DFT results

DFT (PBEsol) gives MgSn4O5 (No. 186) an electron effective mass m* of 0.62 m_0.
DFT (PBEsol) predicts that Cs2CdPbCl6 (Fm-3m) has a density ρ of 4.190 g/cm³, a nearest-neighbor distance averaged over all atoms of 2.866 Å, a unit-cell parameter a of 10.82 Å and a mean Cl-site bond distance (CN = 2) of 2.704 Å.
WC predicts that a sheet of BiSb5Se9 (+2.4% uniaxial strain in its plane, at right angles to a shortest lattice vector) has an electron affinity χ of 5.1 eV.
DFT (PBEsol) predicts that TaNbN2 (Imm2) (+0.8% biaxial strain in the (001) plane) has a volume of 11 Å³/atom.
DFT (PBEsol) gives Cu6S2HCl (No. 5) a density ρ of 5.777 g/cm³, a nearest-neighbor distance averaged over all atoms of 1.945 Å, a unit-cell parameter a of 6.555 Å, a unit-cell parameter b of 5.518 Å, a cell parameter along the c axis of 7.694 Å and an angle between the a and c axes of the conventional cell of 95.55 deg.
DFT (PBE) predicts that Ti2NbTaSi4 (No. 47) has a density of states within about 0.2 eV of the Fermi energy of 0.536 states/eV per atom.
WC predicts that a sheet of InSbSe2Te (remark: doubtful) has an electron affinity χ of 5.1 eV.
PBE+D3(BJ) gives W4SSe7 (P3m1) (+2.4% biaxial strain in the (0001) plane) a calculated energy band gap of 0.5 eV.
DFT (PBEsol) gives L12-ordered Au3Ag a density ρ of 16.99 g/cm³, a nearest-neighbor distance averaged over all atoms of 2.891 Å, a unit-cell parameter a of 4.088 Å and a mean Ag-site bond distance (CN = 12) of 2.891 Å.
LDA (VWN) gives WTaS2Se2 (No. 187) a density of states within about 0.2 eV of the Fermi energy of 0.461 states/eV per atom.
PBE+U gives Ba2VRuO6 (No. 69) a volume of 13 Å³/atom.
DFT (r2SCAN) predicts that SnSSe (No. 9) (+0.8% uniaxial strain along [010]) has an electron effective mass m* of 0.33 m_0.
DFT (PBE) predicts that RbAgO (No. 139) (started as I-4m2) has a volume of 26 Å³/atom. In experiments on it, the volume is 23.74 Å³/atom (diffraction).
hybrid DFT (HSE06) predicts that MgIn2Te4 (No. 82) has a calculated energy band gap of 1.9 eV.
MACE-MPA-0 (machine-learned potential) gives Ag3IBr2 (P-3m1) an elastic stiffness coefficient c44 of 8.59 GPa.
RPBE gives SnSi3C4 (No. 25) (remark: doubtful: it includes the strain energy of another functional's geometry) an E_f of 0.1 eV/atom.
GW (G0W0@LDA) gives KTaO3 (Pm-3m) (+0.8% biaxial strain in the (001) plane) a calculated energy band gap of 3.5 eV. Measurements on unstrained KTaO3 (Pm-3m) find a band gap of 3.4 eV.
DFT (PBEsol) gives Sr2ZrSnO6 (No. 87) (+0.75% biaxial strain in the (001) plane) (remark: doubtful) a directionally averaged hole effective mass (harmonic mean) of 2.215 m_0.
DFT (PBEsol) gives Ag2HgSnSe4 (No. 121) (remark: without LO-TO splitting) a maximum zone-center phonon frequency (no LO-TO splitting) of 220 cm^-1.
r2SCAN+D3(BJ) gives Mo3SnS8 (P-6m2) (+0.5% biaxial strain in the (0001) plane) an E_strain of 0.695 meV/atom and a mean in-plane normal stress in the tension-positive convention of 1.333 GPa.
DFT (PBEsol) gives Zr3Si3P8 (No. 174) (at 15 GPa) a unit-cell parameter a of 8.883 Å, a cell parameter along the c axis of 3.273 Å, a density ρ of 4.497 g/cm³, a nearest-neighbor distance averaged over all atoms of 2.283 Å, a shortest center-to-vertex distance in the P coordination polyhedron of 2.183 Å and a d_max from P to its first coordination shell of 2.607 Å.
PBE+U gives BaCoFeF7 (No. 5) a calculated E_CBM − E_VBM over the mesh k-points only (may exceed the true Eg, taken as 0 if below 0.1 eV) of 2.23 eV.
WC+SOC predicts that simple cubic Sb (at 2 GPa) has a density of states within about 0.2 eV of the Fermi energy of 0.464 states/eV per atom and a mean Fermi speed of 15.74 10⁵ m/s.
SevenNet-l3i5 (machine-learned potential) predicts that InAlSb2 (No. 31) (-1.5% biaxial strain in the (100) plane) has an E_strain of 2.999 meV/atom and a mean in-plane normal stress in the tension-positive convention of -0.963 GPa.
DFT (PBEsol) gives Ba3Sr (No. 194) a volume of 57 Å³/atom.
MACE-MPA-0+D3(BJ) (machine-learned potential) gives bismoclite (BiOCl) (+4.5% uniaxial strain along [110], other dimensions held) an E_strain of 19.03 meV/atom and an applied uniaxial stress (σ > 0 for tension) of 6.850 GPa.
DFT (PBEsol) predicts that LaPt5 (No. 191) (-3% biaxial strain in the (0001) plane) has an E_strain of 41.86 meV/atom and a mean in-plane normal stress in the tension-positive convention of -12.60 GPa.
vdW-DF-cx gives Pd2BiAs (No. 187) a calculated energy band gap of 0.0 eV.
DFT (PBEsol) predicts that Zr3N2O3 (Cmcm) has a calculated lowest direct band-gap energy E_dir of 2.921 eV.
SevenNet-l3i5 (machine-learned potential) predicts that LiAg3 (I4/mmm) has a volume of 17 Å³/atom.
DFT-LDA predicts that GaAlS3 (No. 8) has an E_f of -1.0 eV/atom.
PBE+D3(BJ) predicts that Ta2WMoSe8 (P3m1) has a unit-cell parameter a of 3.351 Å, a cell parameter along the c axis of 25.34 Å, a density ρ of 8.580 g/cm³ and a nearest-neighbor distance averaged over all atoms of 2.562 Å.